First-principles data

Q: What does DFT-PBEsol give for the aluminum carbide Al8C5 (space group R-3m)?
A: The average volume per atom is 12 Å3/atom.

Task: estimate the Tersoff (force field) result for hexagonal-diamond Ge (space group P63/mmc) (-1.6% isotropic strain within the (10-10) plane).
Answer: average volume per atom 22 Å3/atom
In the lab, unstrained Ge (Fd-3m) shows a volume of 22.64 Å³/atom (298 K, diffraction).

Q: What does DFT-PBEsol give for δ-TaN (space group Fm-3m)?
A: The average volume per atom is 10 Å3/atom.
Experiment gives TaN (P6/mmm) a volume of 11.31 Å³/atom (diffraction).

Q: What does SCAN give for the copper lithium antimonide CuLi2Sb (space group Fm-3m)?
A: The average volume per atom is 15 Å3/atom.

Q: What does DFT-PBE give for Pt2Pd2GeSi3 (space group Pm) (-0.5% isotropic strain within the (001) plane)?
A: The average volume per atom is 16 Å3/atom.

Q: What does PET-OMAD-S (machine-learned potential) give for WGeSi (space group Cmcm) (ε_[100] = -1.6%, uniaxial)?
A: The average volume per atom is 14 Å3/atom.

Q: What does DFT-PBEsol give for MgSiP2 (space group P3m1)?
A: The average volume per atom is 21 Å3/atom.
In experiments on MgSiP2 (I-42d), the volume is 20.65 Å³/atom (diffraction).

Q: What does SevenNet-l3i5 (machine-learned potential) give for the barium aluminum tin oxide BaAl2SnO6 (space group R32)?
A: The average volume per atom is 11 Å3/atom.

Task: estimate the DFT-PBEsol result for ordered Hf0.5Ti0.5O2 (space group I41/amd).
Answer: average volume per atom 12 Å3/atom

Q: What does MACE-MPA-0 (machine-learned potential) give for ordered Ga0.75Al0.25Sb (space group R3m)?
A: The average volume per atom is 30 Å3/atom.

Task: estimate the PET-OMat-S (machine-learned potential) result for the lead telluride PbTe (space group P63/mmc).
Answer: average volume per atom 36 Å3/atom
Experiment gives PbTe (Fm-3m) a volume of 33.73 Å³/atom (diffraction).

Q: What does EAM (force field) give for NiAg2 (space group Immm)?
A: The average volume per atom is 15 Å3/atom.

Task: estimate the DFT-PBEsol result for CoPt2Ni (space group Cm) (-0.5% uniaxial strain along [100]).
Answer: average volume per atom 13 Å3/atom

Task: estimate the DFT-PBEsol result for the hafnium titanium iridium silicide HfTi2IrSi4 (space group Pm) (+1.5% isotropic strain within the (001) plane).
Answer: average volume per atom 15 Å3/atom

Task: estimate the PET-MAD-S 1.6 (machine-learned potential) result for monoclinic WO3 (space group P21/c) (ε_[010] = -1%, uniaxial).
Answer: average volume per atom 13 Å3/atom
In experiments on unstrained WO3 (P21/c), the volume is 13.22 Å³/atom (diffraction).

Task: estimate the DFT-PBE result for the iridium platinum germanide IrPtGe2 (space group Pmc21) (-2.4% isotropic strain within the (010) plane).
Answer: average volume per atom 16 Å3/atom